modified Tersoff (force field) gives hexagonal diamond Si (+2.4% uniaxial strain along [0001]) a volume per atom of 20.4 A^3/atom. In the lab, unstrained Si (Fd-3m) shows a volume of 20.02 Å³/atom (298 K, diffraction).

PET-OMat-S (machine-learned potential) predicts that Ta$_6$AsP$_5$ (space group P$\bar{6}$2m) (+1% uniaxial strain along [0001]) has a volume per atom of 16.2 A^3/atom.

DFT (PBEsol) predicts that Ge-IV (at 4 GPa) has a volume per atom of 19.9 A^3/atom. In experiments on Ge (Fd-3m) at ambient pressure, the volume is 22.63 Å³/atom (diffraction).

PBE+D3(BJ) gives ScSe (space group P$\bar{3}$m1) (+2% biaxial strain in the (0001) plane) a volume per atom of 22.2 A^3/atom. As measured, unstrained ScSe (Fm-3m) has a volume of 20.09 Å³/atom (diffraction).

GFN1-xTB (tight binding) predicts that Ge$_3$C (space group Pmn2$_1$) has a volume per atom of 18.1 A^3/atom.

PBE+D3(BJ) predicts that chalcopyrite ZnSnP2 (space group I-42d) (-3% uniaxial strain along [001]) has a volume per atom of 22.6 A^3/atom.

DFT (PBE) predicts that InY$_2$N$_3$ (space group C2/m) has a volume per atom of 14.2 A^3/atom.

DFT (PBEsol) gives pilsenite (Bi4Te3) (space group R-3m) a volume per atom of 33.7 A^3/atom. Experimentally, it has a volume of 34.22 Å³/atom (diffraction).

GFN1-xTB (tight binding) predicts that ordered AlP$_{0.75}$Sb$_{0.25}$ (space group Cm) has a volume per atom of 22.0 A^3/atom.

DFT (PBEsol) predicts that zinc blende CdSe (at 4 GPa) has a volume per atom of 26.4 A^3/atom. Experimentally, CdSe (P63mc) at ambient pressure has a volume of 28.05 Å³/atom (diffraction).

DFT (PBE) gives Al$_2$GeSiO$_7$ (space group Cm) a volume per atom of 10.7 A^3/atom.

DFT (PBE) gives MgTe$_3$ (space group P$\bar{4}$2$_1$m) a volume per atom of 35.9 A^3/atom.

DFT (PBEsol) predicts that PdCs$_2$I$_6$ (space group Fm$\bar{3}$m) (-1% uniaxial strain along [110]) has a volume per atom of 38.7 A^3/atom.

MACE-MPA-0 (machine-learned potential) gives GaInSeTe (space group Cm) (-1% biaxial strain in the (100) plane) a volume per atom of 25.9 A^3/atom.

PET-OMAD-S+D3(BJ) (machine-learned potential) gives K2Li2AsBr (space group R3m) (pressurized to 1 GPa) a volume per atom of 28.7 A^3/atom.

revPBE gives AuRbC$_2$N$_2$ (space group R$\bar{3}$) a volume per atom of 29.3 A^3/atom. As measured, AuRbC2N2 (C2/c) has a volume of 22.07 Å³/atom (diffraction).

PBE+U gives AlNi$_2$Gd$_2$Ho$_4$ (space group Immm) a volume per atom of 24.8 A^3/atom.

DFT-LDA predicts that GeYSbS$_4$ (space group I$\bar{4}$m2) (at 1 GPa) has a volume per atom of 21.7 A^3/atom.

Stillinger-Weber (force field) gives ordered Cd$_{0.875}$Zn$_{0.125}$Te (space group P3m1) a volume per atom of 33.2 A^3/atom.

SevenNet-l3i5 (machine-learned potential) predicts that AlHgCaLi (space group F$\bar{4}$3m) has a volume per atom of 21.2 A^3/atom.

DFT (PBE) gives Al$_8$Ag$_2$PtRu (space group C2) a volume per atom of 16.8 A^3/atom.

MACE-MPA-0 (machine-learned potential) predicts that NiPtSi$_2$ (space group Pmn2$_1$) has a volume per atom of 13.8 A^3/atom.

rigid-ion Morse (force field) gives ordered Mg$_{0.5}$Zn$_{0.5}$O (space group Cm) (+4.5% uniaxial strain along [001]) a volume per atom of 12.0 A^3/atom.

DFT-LDA gives TiZrSiGe (space group Pmm2) a volume per atom of 16.3 A^3/atom.

DFT (PBE) gives MoZrK$_2$S$_6$ (space group P4/mmm) (at 6 GPa) a volume per atom of 22.0 A^3/atom.

MACE-MPA-0 (machine-learned potential) gives Ga$_3$PAs$_2$ (space group Cc) a volume per atom of 22.6 A^3/atom.

DFT (PBEsol) gives Cr5B2Si (space group I4/mcm) a volume per atom of 9.8 A^3/atom.

PET-OMat-S (machine-learned potential) predicts that ordered AlAs$_{0.5}$Sb$_{0.5}$ (space group C222) (-3% uniaxial strain along [100]) has a volume per atom of 26.4 A^3/atom.

MACE-MPA-0 (machine-learned potential) predicts that Zr$_2$Te$_3$ (space group R$\bar{3}$) (+0.5% uniaxial strain along [0001]) has a volume per atom of 28.7 A^3/atom.

DFT (PBE) gives GaAl2NP2 (space group I-4m2) a volume per atom of 16.7 A^3/atom.

DFT (PBE) gives Y4MgZnSe8 (space group F-43m) (at 0.5 GPa) a volume per atom of 27.7 A^3/atom.

vdW-DF-cx predicts that B2 RuTi (space group Pm$\bar{3}$m) has a volume per atom of 14.2 A^3/atom. Experiment gives it a volume of 14.42 Å³/atom (diffraction).